Calculations on WGeSi (space group C2/m) with PET-OMAD-S (machine-learned potential) yield a GH of 153.9 GPa, a VRH-averaged elastic modulus E of 367.9 GPa, a Poisson's ratio νH in the Hill approximation of 0.195, an isotropic aggregate VP of 6.038 km s⁻¹, a shear sound speed (polycrystalline) of 3.717 km s⁻¹ and a θD^el of 505.0 K. With r2SCAN, we obtain for a (110) slab of β-SiC (7.7 Å thick hydrogen-passivated film) a theoretical energy gap of 2.45 eV. In experiments on bulk SiC (β (cubic, diamond-type), F-43m), the band gap is 2.2 eV. Calculations on the (100) surface of In2GaAs2Sb (space group Imm2) (8.6 Å film) with r2SCAN yield a CBM depth below vacuum of 3.83 eV. Calculations on neutral Au_i in fcc Au (27-atom supercell, referenced to the pure elements) with EAM (force field) (remark: doubtful: the cell, or its vacuum, may be too small for this result) yield a defect formation energy of 3.73 eV. With HSE06, we obtain for a (010) slab of Al3GaPSb3 (space group Cm) (8.5 Å thin film) a theoretical lowest direct band-gap energy E_dir of 1.758 eV. Calculations on PtSnSe4 (space group C2/m) with PBE+D3(BJ) yield an E_f of -0.37 eV atom⁻¹. Calculations on neutral H_i in HfSiC2 (space group P6_3mc) (32-atom supercell, +0.8% in-plane biaxial strain, (0001)-oriented in the ordered crystal's frame, pure-element reservoirs) with LDA (remark: doubtful: it includes the strain energy of another functional's geometry) yield a defect formation energy of 0.55 eV. Calculations on D022 Al3V with r2SCAN yield an electronic density of states near the Fermi level (within about 0.4 eV) of 0.209 states/eV per atom. Calculations on neutral V_O (site 2 of 3) in CrO3 (space group Ama2) (32-atom simulation cell) with LDA yield a total spin moment ms of the cell of 2 μB and a largest atomic spin magnetic moment of 1.040 μB. Calculations on GeSi3C3Sn (space group R3m) with PBEsol yield an elastic modulus C33 of 321.1 GPa and an elastic modulus C44 of 29.98 GPa. Calculations on the (111) surface of Mg3Sc (space group Pm-3m) (5.2 Å film) with PBEsol yield a mean nearest-neighbour distance of 2.974 Å, a film thickness (nucleus to nucleus) of 2.922 Å and a separation of the closest pair of atoms of 2.974 Å. With PBE, we obtain for a (11-20) slab of Zr2HfS6 (space group P-3m1) (9.4 Å thin film) a CBM depth below vacuum of 4.88 eV. Calculations on a (11-20) slab of MoW2TaN4 (space group P3m1) (7.2 Å thin film) with WC yield an electron work function of 4.08 eV. With RPBE, we obtain for a (100) slab of PdPtTi2Si2 (space group Pmn2_1) (5.7 Å thin film) an electron work function of 4.33 eV. With MS2, we obtain for a sheet of 2H-TaS2 (space group P63/mmc) (1 layer) an electron work function of 6.04 eV. Experiment gives TaS2 (P63/mmc) a work function of 5.6 eV. With CHGNet 0.3.0 (machine-learned potential), we obtain for a (100) slab of GaLaBaO4 (space group I4mm) (9.9 Å thin film) a specific surface energy of 0.67 J m-2. Calculations on rutile HfO2 (space group P42/mnm) with LDA (remark: doubtful: it includes the strain energy of another functional's geometry) yield an E_f of -3.93 eV atom⁻¹. As measured, HfO2 (phase not stated) has a formation enthalpy of -1118 kJ/mol (298 K). With PBE+D3(BJ), we obtain for a sheet of BiSbS3 (space group R3m) (1 layer) a cleavage energy Ecl of 0.35 J m-2. Calculations on neutral Co_Si in fluorite-type CoSi2 (24-atom simulation cell) with BLYP yield an electronic density of states near the Fermi level (within about 0.4 eV) of 0.411 states/eV per atom, a spin polarisation in the vicinity of the Fermi level of -0.61 %, a total spin moment ms of the cell of 0.485 μB and a largest atomic spin magnetic moment of 0.400 μB. Calculations on P_S (site 2 of 2) in Cd8S4Te3Se (space group P3m1) (x_P = 25%) with RPBE (remark: doubtful) yield a total spin moment ms of the cell of 0.019 μB and a largest atomic spin magnetic moment of 0.003 μB. Calculations on Sb_Se (site 1 of 5) in TeSe5 (space group P1) (x_Sb = 20%) with PBEsol yield a length of lattice vector a of 3.979 Å, a length of lattice vector b of 6.745 Å, a unit-cell parameter c of 6.478 Å, a mean dopant–neighbour distance over the 2 closest atoms of 2.824 Å and a ΔV_atom/V_atom of -0.679 %. With PBE, we obtain for a (101) slab of fct PtCo (6.5 Å thin film) a specific surface energy of 1.68 J m-2. Calculations on the (100) surface of Te5Se (space group C2) (11.8 Å film) with HSE06 yield a theoretical energy gap of 1.08 eV. With PBE, we obtain for a neutral V-on-Si antisite in V6PtSi (space group Pm-3) (32-atom cell, from the pure elements) a defect formation energy of 1.24 eV.